DFT results

We ran MACE-MPA-0 (machine-learned potential) on cubic TiMo2Al (F-43m, No. 216) and found that its volume per atom is 15.5 A^3/atom.

We ran LDA on tetragonal CsKSe (P4/nmm, No. 129) and found that its volume per atom is 36.1 A^3/atom.

We ran r2SCAN on tetragonal Ag4SnSb (P4mm, No. 99) and found that its volume per atom is 20.8 A^3/atom.

We ran vdW-DF3-opt1 on rhombohedral Se4O9 (R-3, No. 148) (under biaxial strain of -2% in the (0001) plane) and found that its volume per atom is 12.0 A^3/atom.

When tetragonal MgZr2Au3 (P4/mmm, No. 123) is calculated with HISS, the volume per atom is 19.0 A^3/atom.

We ran r2SCAN on rhombohedral copper chromium diselenide (R3m, No. 160) (at a pressure of 15 GPa) and found that its volume per atom is 16.7 A^3/atom. Experiment gives CuCrSe2 (R3m) at ambient pressure a volume of 18.89 Å³/atom (diffraction).

When Li2HgGeS2Te2 (Fmm2) is calculated with r2SCAN, the volume per atom is 26.1 A^3/atom.

We ran SevenNet-l3i5+D3(BJ) (machine-learned potential) on cubic LiNbOsSi (F-43m, No. 216) and found that its volume per atom is 13.8 A^3/atom.

We ran r2SCAN+D4 on tetragonal NaMg2AlS4 (I-42m, No. 121) and found that its volume per atom is 22.4 A^3/atom.

When RbHS (I4mm) is calculated with r2SCAN, the volume per atom is 28.9 A^3/atom.

When tetragonal Sc2RuNi (P4/mmm, No. 123) is calculated with r2SCAN+rVV10, the volume per atom is 15.8 A^3/atom.

When B1 cadmium sulfide (under biaxial strain of +1% in the (111) plane) is calculated with PBEsol, the volume per atom is 20.0 A^3/atom. Experiment gives unstrained CdS (F-43m) a volume of 24.81 Å³/atom (diffraction).

We ran PBEsol on tetragonal SrCeHg2 (P4/mmm, No. 123) and found that its volume per atom is 28.0 A^3/atom.

We ran GFN1-xTB (tight binding) on tetragonal InGa3As4 (P-4m2, No. 115) and found that its volume per atom is 24.3 A^3/atom.

We ran r2SCAN on triclinic CsSnTe2S (P1, No. 1) and found that its volume per atom is 39.8 A^3/atom.

We ran SevenNet-l3i5 (machine-learned potential) on monoclinic Ba2MgIn3 (Cm, No. 8) and found that its volume per atom is 33.5 A^3/atom.

We ran PBEsol on tetragonal HgZnS2 (I-42d, No. 122) (at a pressure of 4.5 GPa) and found that its volume per atom is 20.8 A^3/atom.

When trigonal SnSi3 (P3m1, No. 156) (-1% uniaxial deformation along [0001]) is calculated with PBEsol, the volume per atom is 23.1 A^3/atom.

We ran PET-MAD-S 1.6 (machine-learned potential) on Nb4Co3Ir (I4/mmm) (-1.5% uniaxial strain along [110]) and found that its volume per atom is 14.4 A^3/atom.

We ran PBEsol on tetragonal Mo2PtNi (I4/mmm, No. 139) and found that its volume per atom is 13.9 A^3/atom.

When rhombohedral GeSc2STe3 (R3m, No. 160) (under biaxial strain of +1% in the (0001) plane) is calculated with r2SCAN+rVV10, the volume per atom is 26.5 A^3/atom.

We ran PET-OMat-S (machine-learned potential) on orthorhombic TaVPt6 (Cmmm, No. 65) and found that its volume per atom is 15.4 A^3/atom.

We ran r2SCAN on tetragonal GeSiCSn (P-4m2, No. 115) and found that its volume per atom is 18.2 A^3/atom.

We ran r2SCAN on orthorhombic Nb2Ru2CN2 (Imm2, No. 44) and found that its volume per atom is 11.3 A^3/atom.